LiMnSb [#129] was studied in r2SCAN, where its volume per atom equals 21.0 A^3/atom. Within r2SCAN, LuAP [#161] is found to have a magnetic moment per atom of 0.00 μ_B/atom. Ti2Nb8Cu [I4/mmm] was studied in r2SCAN, where its theoretical bandgap equals 0.00 eV. Within r2SCAN with independent particles and HSE06's gap, at 589 nm, Rb2OTe [Cmc21] is found to have a refractive-index anisotropy Δn at 589 nm (when below the direct energy gap) of 0.057 and a real part of the refractive index at 589 nm (provided the direct gap exceeds the photon energy) of 2.05. PbSnO3 [R3c] was studied in r2SCAN, where its theoretical bandgap equals 2.12 eV. As measured, PbSnO3 (Fd-3m) has a band gap of 2.8 eV (powder, UV-vis diffuse reflectance). Y2MgCu2 [#65] was studied in r2SCAN, where its crystal density equals 4.99 g cm⁻³, its decomposition energy (negative if stable) equals -10 meV per atom, its cohesive energy equals 3.78 eV atom⁻¹ and its density of states at the Fermi level equals 0.73 per eV per atom. Within r2SCAN, kesterite copper zinc germanium selenide is found to have a volume per atom of 21.8 A^3/atom. Experimentally, Cu2ZnGeSe4 (I-42m) has a volume of 21.73 Å³/atom (diffraction). Mg2Ir5B2As [#127] was studied in r2SCAN, where its E_f equals -0.46 eV atom⁻¹. NdAuAs2 [#119] was studied in r2SCAN+rVV10 (remark: 4f moments left out), where its magnetic moment per atom equals 0.00 μ_B/atom. Within r2SCAN, chalcopyrite CdSiAs2 [I-42d] is found to have a crystal density of 5.04 g cm⁻³, a decomposition energy (negative if stable) of -48 meV per atom and a cohesive energy of 3.07 eV atom⁻¹. Experimentally, it has a density of 5.117 g/cm³ (chalcopyrite, X-ray). CuScS2 [#156] was studied in r2SCAN, where its electronic contribution to the dielectric constant equals 9.34, its lowest zone-center optical phonon frequency equals 100 1/cm, its ω_max(Γ) with LO–TO splitting equals 396 1/cm and its mean wavenumber of the polar vibrational modes equals 193 1/cm. Within r2SCAN+rVV10, KAsF6 [P-1] is found to have a crystal density of 2.92 g cm⁻³ and a cohesive energy of 3.82 eV atom⁻¹. Ba2P7Cl [#11] (temperature: 300) was studied in Boltzmann equation in r2SCAN+rVV10, where its BTE-calculated mean phonon thermal conductivity κ_ph at room temperature using the r²SCAN functional equals 0.53 W/m-K. LiMg3GaO5 [#8] was studied in an optimally tuned hybrid (PBE-based, with a spin-orbit correction), where its theoretical difference between the minimum direct gap and the fundamental gap with the optimally tuned hybrid functional equals 0.02 eV. K3Nb3O6(BO3)2 [#157] was studied in r2SCAN, where its electronic contribution to the dielectric constant equals 4.14. Within HSE06, double perovskite barium lutetium tantalate is found to have a theoretical bandgap of 5.05 eV. Within r2SCAN+rVV10, Hg2SiSe4 [#82] is found to have an E_f of -0.37 eV atom⁻¹. ThCBr [#12] was studied in r2SCAN+rVV10, from the optical spectrum, where its Drude plasma energy ħω_p equals 2.97 eV. Within HSE06, MgGeTe2 [R-3m] is found to have a theoretical minimum direct band gap of 1.75 eV. Within r2SCAN+rVV10, Ti3PdPt2Ge3 [#156] is found to have a magnetic moment per atom of 0.00 μ_B/atom. Na2Al2O(BO3)2 [P312] was studied in r2SCAN, where its crystal density equals 2.52 g cm⁻³, its decomposition energy (negative if stable) equals 12 meV per atom and its cohesive energy equals 5.97 eV atom⁻¹. Experiment gives Na2Al2O(BO3)2 (trigonal, P-31c) a density of 2.532 g/cm³ (powder, calculated from X-ray cell, X-ray Rietveld refinement). Zr2TiTaP2 [P-4m2] was studied in r2SCAN, where its crystal density equals 7.80 g cm⁻³, its cohesive energy equals 6.29 eV atom⁻¹ and its density of states at the Fermi level equals 0.495 per eV per atom. K2Pb2S3 [#199] was studied in PBEsol, where its crystal density equals 4.60 g cm⁻³. Nb4CoBe [#124] was studied in linear response in r2SCAN, where its electron-phonon coupling strength equals 1.00. Zn6Ge3Se5S7 [P2221] was studied in an independent-particle absorption spectrum (r2SCAN, shifted to HSE06's gap), where its double refraction for 589 nm light equals 0.017, its n at 589 nm equals 2.70 and its theoretical offset of the absorption edge above E_g equals 0.12 eV. ZrNb2MoN4 [#187] was studied in LDA, where its theoretical bandgap equals 0.00 eV. Within PBEsol, harmonic, Cs2KBi [#216] (element: K) is found to have a wavenumber of the softest Γ-point optical mode from DFT-PBEsol (negative when imaginary) of 40 1/cm, a PBEsol wavenumber of the highest mode at q = 0 with no LO-TO correction of 90 1/cm, a PBEsol frequency of the softest cell-doubling mode (negative values denote imaginary modes) of 6 1/cm, a largest imaginary phonon frequency from PBEsol (shown as negative, 0 if none) of 0 1/cm, an upper edge of the PBEsol phonon spectrum of 97 1/cm and a PBEsol mean phonon frequency ⟨ω⟩ of 56 1/cm. Within r2SCAN+rVV10, averaged at 300 K, NaCl-type strontium telluride is found to have a ⟨m_h*⟩ of 0.65 m_0. Li2HCl [#166] was studied in time-dependent LDA, where its energy of the dominant peak in the electron energy-loss spectrum from time-dependent DFT equals 17.0 eV. Within r2SCAN, Cu3Au-type Pt3Sn is found to have a magnetic moment per atom of 0.00 μ_B/atom. Ti2B3 [#63] was studied in PBEsol, where its volume per atom equals 9.2 A^3/atom. LiBiS2 [#12] was studied in evGW0 from PBE, where its minimum direct band gap (evGW0) equals 1.45 eV.